* Mn3PtAs [P-4m2]: PBEsol E$_{f}$ 0.31 eV per atom
* lithium triniobate (LiNb$_{3}$O$_{8}$) [C2/c]: HSE06 volume per atom 11.5 A^3/atom [lab value: LiNb3O8 (P21/c): volume 11.40 Å³/atom (diffraction)]
* SnSi$_{3}$ [Pmmn], (010) biaxial strain, ε = -2.25%: r²SCAN (remark: without LO-TO splitting) highest-frequency Γ mode without LO–TO splitting 508 cm-1
* K$_{3}$CsCl$_{4}$ [Cmmm], +4.5% biaxial strain in (010), no Poisson relaxation: r²SCAN energy relative to the unstrained structure 16.64 meV per atom, average of the two in-plane principal stresses (tension taken as positive) 1.494 GPa
* InPO4 [Cmmm], +3.6% shear strain between [010] and [100]: PBEsol energy relative to the unstrained structure 1.394 meV per atom, shear stress τ 1.365 GPa
* RhScH$_{6}$ [R$\bar{3}$m]: RPA@r²SCAN E$_{f}$ -0.18 eV per atom
* Cr$_{4}$VTi [F$\bar{4}$3m]: r²SCAN softest optical mode frequency at q = 0 (negative if unstable) 230.0 cm-1
* Ga2Al3P4As [Imm2]: GFN1-xTB (tight binding) volume per atom 21.8 A^3/atom
* HfYLa$_{2}$ [Pmmm]: AM05 E$_{f}$ 0.18 eV per atom
* MnNi [Pmmn]: r²SCAN N(E) within ~0.4 eV of E$_{F}$ 1.391 states/eV per atom, maximum zone-centre phonon frequency ω$_{max}$ of the modelled cell 334.9 cm-1
* MgSrS$_{2}$ [P4/mmm], same cell size and shape as CaMgS$_{2}$: PBEsol computed energy gap 1.90 eV
* Mg$_{3}$CdSe$_{2}$STe [Cm]: LAK (remark: doubtful) hole effective mass m$_{h}$* harmonically averaged over directions 0.600 m₀
* InNaSe$_{2}$ [P$\bar{3}$m1]: r²SCAN ⟨ε$_{∞}$⟩ 6.533, orientationally averaged refractive index in the long-wavelength limit 2.556
* La2GaGe [Fm-3m]: SevenNet-l3i5 (machine-learned potential) (remark: doubtful: the cell is unstable against strain in DFT) Hill shear modulus 12.59 GPa, aggregate Young's modulus Y (VRH) 35.27 GPa, elastic constant C$_{11}$ 64.47 GPa, elastic constant C$_{12}$ 56.85 GPa, elastic constant C$_{44}$ 26.37 GPa, Poisson's ratio (Voigt–Reuss–Hill average) 0.401
* TiCoCuGa [F-43m], at 4 GPa: HSE06 softest optical mode frequency at q = 0 (negative if unstable) 105.3 cm-1
* cubic trisilicon tetranitride: M06 computed minimum direct band gap 5.779 eV [lab value: band gap 5.05 eV (γ, spinel)]
* SrAu2MgSn [I-4m2]: HSE06 softest optical mode frequency at q = 0 (negative if unstable) 52.79 cm-1
* SnHfSr$_{2}$O$_{6}$ [C2/m]: r²SCAN+D3(BJ)-ATM softest optical mode frequency at q = 0 (negative if unstable) 68.02 cm-1, ⟨ε$_{∞}$⟩ 3.928, orientationally averaged refractive index in the long-wavelength limit 1.982
* Sn$_{2}$PtTi$_{6}$ [P$\bar{6}$2m]: PBEsol N(E) within ~0.2 eV of E$_{F}$ 0.933 states/eV per atom, Hill shear modulus 56.27 GPa, aggregate Young's modulus Y (VRH) 147.8 GPa, elastic constant C$_{11}$ 207.5 GPa, elastic constant C$_{12}$ 108.9 GPa, elastic constant C$_{13}$ 103.1 GPa
* aluminum orthophosphate (AlPO$_{4}$) [P2$_{1}$], (001) biaxial strain, ε = +2.4%: r²SCAN+D3(BJ)-ATM energy relative to the unstrained structure 1.670 meV per atom, average of the two in-plane principal stresses (tension taken as positive) 0.724 GPa
* SnHgAg$_{2}$S$_{4}$ [I$\bar{4}$2m], +0.5% [001] uniaxial strain: r²SCAN volume per atom 24.7 A^3/atom
* Ga$_{2}$Ni$_{2}$MgLa [P$\bar{3}$m1], under an applied pressure of 9 GPa: HSE06 N(E) within ~0.2 eV of E$_{F}$ 0.436 states/eV per atom
* Hg$_{4}$S$_{2}$SeTe [Cm]: PBEsol (remark: doubtful) volume per atom 28.3 A^3/atom
* LiCa$_{2}$O$_{2}$Br [R$\bar{3}$m]: r²SCAN ρ 2.934 g/cm3, average nearest-neighbour interatomic distance 2.159 angstrom, length of lattice vector a 3.693 angstrom, unit-cell parameter c 28.60 angstrom, average of the 3 shortest interatomic distances from the Ca site 2.266 angstrom